[optB88-vdW//r2SCAN+rVV10] Mo(110) with a (2×1) overlayer of 0.5 ML O in threefold hollow sites, butanethiol adsorbed, lateral cell area: 1.12 nm² (remark: not checked against measurements): adsorption energy for molecular (undissociated) adsorption, negative if favorable = -1.40 eV
[rev-vdW-DF2//r2SCAN+rVV10] Cu2O(100) with 5.6 bridging OH per nm² (a model of copper's native oxide), bis(ethylcyclopentadienyl)ruthenium adsorbed on a full inhibitor layer of acetic acid (bound by AcOH + OH* → C2H3O2* + H2O; 5.6 per nm²), 1.43 nm² cell (remark: not checked against measurements): adsorption energy for molecular (undissociated) adsorption, negative if favorable = -0.55 eV
[r2SCAN-D4//ωB97X-D3(BJ)] non-resonant production of the fragment ion pair In⁺ + SiH₃O⁻ by electron impact on gaseous In(OSiH₃) (remark: not checked against measurements): thermodynamic threshold energy at 0 K = 7.12 eV
[PBEsol on r2SCAN geometries] TaSi₂ (tantalum disilicide) in P6₂22, Ni diffusion by exchange with a vacancy, Si sublattice, paired with V_Si, rich limits at the elemental references or the onset of spontaneous vacancy formation, other compounds not considered (remark: the same calculation in r2SCAN missed its lab check; diffusion in real samples may be far faster): Ea for diffusion, equilibrium cv, Ta-rich = 2.67 eV, Ea for diffusion, equilibrium cv, Si-rich = 3.55 eV
[ωB97X-D3(BJ)] gaseous SiH3(NSi2H6)⁺, doublet, cation of: trisilylamine (TSA): Hirshfeld charge of the central Si atom = 0.47 e, minimum Hirshfeld atomic charge among terminal H atoms on the central Si = -0.03 e, highest Hirshfeld charge on a terminal H atom bonded to the central Si = -0.02 e, Hirshfeld charge on the disilylamido ligand = 0.60 e, Hirshfeld spin population on the central Si atom = 0.04, min ρ_spin(terminal H on central Si, Hirshfeld) = 0.00
[DFT (r2SCAN)] amorphous 3:1:2 indium-gallium-zinc oxide, In atom (bonded to 6 O; to 5 O without the defect; 3.97 Å from the defect) at an O vacancy (charge +2; the missing O was bonded to 1 In, 2 Ga and 1 Zn; nearest metals Zn at 2.0 Å, In at 2.1 Å, Ga at 2.2 Å, Ga at 2.3 Å and In at 3.7 Å) (remark: such values missed their lab check, which had only other elements; a learned potential made the glass; includes a lasting rearrangement of the glass): QCC C_Q for In-115 = -413 MHz, electric field gradient asymmetry parameter = 0.26
[DLPNO-CCSD(T)/CBS//B3LYP-D4 plus ωB97M-V/SMD solvation with no outer waters] aqueous complex formation ([Cd(H₂O)₇]^2+ + SO₄^2- = [Cd(SO₄)(H₂O)₅] + 2 H₂O), ligand, in any protonation state: sulfate (remark: the same calculation in ωB97M-V/SMD missed its lab check; the method's mean absolute error on like measurements is 9.5 log units): decadic logarithm of the complexation constant at 25 °C = 12.1
[DFT (r2SCAN)] orthorhombic tungsten telluride, lattice constants ordered as a < b < c (remark: without dispersion, so weakly bound layers or chains may lie too far apart): a-axis lattice constant = 3.511 angstrom, lattice constant b = 6.306 angstrom, c lattice constant = 15.084 angstrom [lab value: a = 3.496, b = 6.282, c = 14.073 Å (orthorhombic Td, earlier experimental lattice parameter, on the paper's own axes)]
[transition-state theory on HSE06-D3(BJ)//r2SCAN+rVV10] amorphous HfO₂ surface with an OH density of 6.7 nm⁻², butylphosphonic acid adsorbed, lateral cell area: 1.19 nm² (remark: not checked against measurements; one patch of a glass that a learned potential made): activation energy of non-dissociative desorption at 250 °C (Arrhenius) = 2.32 eV, log10 of the rate constant for non-dissociative desorption in s⁻¹ at 150 °C = -6.8, log10 of the rate constant for non-dissociative desorption in s⁻¹ at 250 °C = -1.5, log10 of the rate constant for non-dissociative desorption in s⁻¹ at 350 °C = 2.1, log10 of the rate constant for non-dissociative desorption in s⁻¹ at 450 °C = 4.6
[DFT (r2SCAN)] F_O in amorphous In-Zn oxide (In:Zn = 1:2), first coordination shell of the O site before defect formation: Zn 2.02 Å, In 2.09 Å, In 2.13 Å, Zn 2.22 Å (remark: a learned potential made the glass; not checked against measurements; one site in one model; may include the glass's own relaxation; the ion has left its site, so it's more like an interstitial near a neutral vacancy; in a larger cell the conduction band may take its electrons): (+1/−1) transition level below the conduction band = -0.44 eV
[HSE06 on r2SCAN+rVV10 geometries] wurtzite AlN with Er on 25% of the cation sites, stress-free, one quasi-random Al36Er12N48 cell, lowest unconstrained path found for polarization reversal in 48 formula units (remark: 4f levels left out): theoretical band-gap energy (at the transition state) = 3.81 eV
[ωB97M-V//ωB97X-D3(BJ)] gas-phase dissociative ionization e⁻ + IrMeCl2 → IrMeCl⁺ + Cl + 2 e⁻ (remark: not checked against measurements): thermodynamic threshold energy at 0 K = 12.19 eV